Compound	Symmetry	System	Functional	Remark	Result	measured
NaCrO2	C2/m, No. 12	-	DFT (PBEsol)	-	density ρ 4.444 g/cm^3; nearest-neighbor distance averaged over all atoms 2.084 Å; unit cell dimension a 5.045 Å; unit cell dimension b 2.981 Å; c-axis lattice parameter 5.593 Å; conventional unit-cell parameter β 108.1 °	-
ZrS2	P4_2/nmc, No. 137	-	SevenNet-l3i5 (machine-learned potential)	without LO-TO splitting	highest Γ-point phonon frequency 358 cm-1	ZrS2 (1T trigonal (phase I), P-3m1): highest zone-centre phonon 332.7 cm⁻¹ (powder, Raman scattering)
ZnSnBr6	R-3, No. 148	-	DFT (PBEsol)	-	harmonic average of the effective mass of holes over crystal directions 0.492 m₀	-
YPd3Ge	P4mm, No. 99	-	DFT (PBEsol)	-	unit cell dimension a 3.995 Å; c-axis lattice parameter 5.574 Å; density ρ 8.976 g/cm^3; nearest-neighbor distance averaged over all atoms 2.506 Å; minimum distance from Y to its nearest neighbors 2.941 Å; longest Y–neighbour distance in the first coordination sphere 3.551 Å	-
W3MoSe3Te5	Pm, No. 6	-	r2SCAN+D3(BJ)	-	unit cell dimension a 6.178 Å; unit cell dimension b 3.403 Å; c-axis lattice parameter 13.84 Å; density ρ 8.708 g/cm^3; nearest-neighbor distance averaged over all atoms 2.629 Å; conventional unit-cell parameter β 93.83 °	-
Na3AsSe3	P2_13, No. 198	biaxial ε_∥ = +1.2%, (001) plane	PET-MAD-S 1.6 (machine-learned potential)	-	strain energy E_s 0.769 meV/atom; ⟨σ_∥⟩ (tension positive) 0.386 GPa	-
Ni4N	Pm-3m, No. 221	biaxial ε_∥ = +0.5%, (110) plane	DFT-LDA	-	DOS within ~0.2 eV of E_F 1.554 states/eV per atom; spin polarisation in the vicinity of the Fermi level -33.03 %; largest atomic spin magnetic moment 0.563 μ_B; strain energy E_s 0.410 meV/atom; ⟨σ_∥⟩ (tension positive) 1.500 GPa	-
NaLi3H4	Pmmm, No. 47	biaxial ε_∥ = -0.75%, (100) plane	DFT (PBE)	-	lowest optical-branch frequency at the BZ center (negative for an imaginary mode) 154.6 cm-1; average electronic part of the relative permittivity 3.838; mean long-wavelength refractive index 1.959	-
Hf2Nb	P-3m1, No. 164	-	DFT (PBE)	-	E_form 0.15 eV atom⁻¹	-
PbGeTi2O6	P4/mmm	-	DFT-LDA	doubtful	electron band mass 0.61 m₀	-
NbN	Fm-3m, No. 225	-	PBE+SOC	-	DOS within ~0.2 eV of E_F 0.437 states/eV per atom; mean magnitude of the group velocity on the Fermi surface 8.849 10⁵ m/s	-
Fe3Ni2	P4/mmm	-2% biaxial strain in the (001) plane	DFT (PBEsol)	doubtful	strain energy E_s 9.192 meV/atom	-
hexagonal WN	P-6m2, No. 187	(0001) biaxial strain, ε_∥ = -2.25%, ε_⊥ = 0	PET-OMAD-S (machine-learned potential)	-	strain energy E_s 26.56 meV/atom; ⟨σ_∥⟩ (tension positive) -19.88 GPa	-
CsCl-type MgPd	Pm-3m, No. 221	-	DFT (PBE)	-	volume per atom 16.2 Å^3/atom	volume 15.78 Å³/atom (diffraction)
WMo	Cmmm, No. 65	-	DFT (PBEsol)	-	volume per atom 15.5 Å^3/atom	-
Lu2ZnS4	Fd-3m, No. 227	-	DFT (PBEsol)	doubtful	calculated lowest direct band-gap energy E_dir 0.598 eV	Lu2ZnS4 (olivine type, Pnma): band gap 3.7 eV